## orthorhombic MnNi (Amm2), +1% strain applied along the [010] axis
PET-OMat-S (machine-learned potential) results
strain energy per atom: 0.551 meV atom⁻¹
axial stress under uniaxial loading (tensile positive): 1.525 GPa

## wurtzite lithium iodide
vdW-DF-cx results
remark: without LO-TO splitting
highest Γ-point phonon frequency: 303 cm⁻¹
lab value: LiI (Fm-3m): highest zone-centre phonon = 144 cm⁻¹ (film, far-infrared transmission)

## half-Heusler LiMgP (F-43m), +1% uniaxial strain along [110], other dimensions held
PBEsol results
calculated band gap E$_g$: 1.38 eV
lab value: unstrained LiMgP (F-43m): band gap = 2.43 eV (optical)

## PbSnSe2 (R-3m), on the lattice of PbSnS2
PET-OMat-S (machine-learned potential) results
shear modulus (VRH average): 24.85 GPa
aggregate Young's modulus Y (VRH): 67.27 GPa
elastic constant C$_{11}$: 109.7 GPa
elastic constant C$_{12}$: 46.13 GPa
elastic constant C$_{13}$: 71.96 GPa
elastic constant C$_{33}$: 89.46 GPa

## R8 germanium (R$\bar{3}$), (11$\bar{2}$0) in-plane biaxial strain of -2.25%, no out-of-plane cell relaxation
GFN1-xTB (tight binding) results
density of states within about 0.2 eV of the Fermi energy: 0.089 states/eV per atom
strain energy per atom: 10.41 meV atom⁻¹
mean biaxial stress (tension positive): -3.511 GPa

## orthorhombic GdIr$_2$Si (Pnma)
PBE+U results
atomic volume: 17.2 Å³ per atom

## tetragonal Fe$_2$PtCo (I4/mmm)
PET-OMat-S (machine-learned potential) results
elastic constant C$_{44}$: 201.7 GPa
Voigt-Reuss-Hill Poisson ratio ν$_{VRH}$: 0.171
longitudinal sound velocity v$_l$ (polycrystalline): 4.951 km s⁻¹
polycrystalline transverse sound velocity: 3.119 km s⁻¹
θ$_D$ from elastic constants: 450.9 K

## tetragonal HfZr$_2$TiO$_8$ (I$\bar{4}$), +2% strain applied along the [110] axis
PBEsol results
unit-cell edge length c: 10.37 Å
density: 6.842 g/cm3
average nearest-neighbour interatomic distance: 1.972 Å
shortest Hf–X distance (X in the first shell): 2.028 Å
longest Hf–neighbour distance in the first coordination sphere: 2.057 Å
average transverse strain: -0.979 %

## orthorhombic NaH$_2$AlCO$_5$ (Imma), +1% strain applied along the [001] axis
PET-OMat-S (machine-learned potential) results
atomic volume: 10.1 Å³ per atom
lab value: unstrained NaH2AlCO5 (Imma): volume = 9.84 Å³/atom (diffraction)

## epsilon-dititanium nitride (P4$_2$/mnm), +3% strain applied along the [100] axis
GFN1-xTB (tight binding) results
strain energy per atom: -89.11 meV atom⁻¹
axial stress under uniaxial loading (tensile positive): -4.907 GPa

## trigonal ordered ZrGe$_{0.75}$Sn$_{0.25}$ (P3m1), (0001) plane strained biaxially by -1.2%
PET-OMat-S (machine-learned potential) results
atomic volume: 22.0 Å³ per atom

## orthorhombic chromium niobate (Cmmm)
MACE-MPA-0 (machine-learned potential) results
frequency of the lowest Γ-point optical mode (negative values denote imaginary frequencies): -82.84 cm⁻¹

## tetragonal GdTiGe (I4/mmm), (001) in-plane biaxial strain of -3%, no out-of-plane cell relaxation
PBEsol results
calculated band gap E$_g$: 0.00 eV

## fluorite-type PtSn$_2$ (Fm$\bar{3}$m)
PBE results
frequency of the lowest Γ-point optical mode (negative values denote imaginary frequencies): 121.0 cm⁻¹

## tetragonal lanthanum aluminate (I4/mcm), +1.5% strain applied along the [001] axis
PET-MAD-S 1.6 (machine-learned potential) results
strain energy per atom: 1.816 meV atom⁻¹
axial stress under uniaxial loading (tensile positive): 3.472 GPa

## tetragonal Mg$_7$S$_5$Se$_2$ (I$\bar{4}$m2)
PBEsol results
frequency of the lowest Γ-point optical mode (negative values denote imaginary frequencies): 45.58 cm⁻¹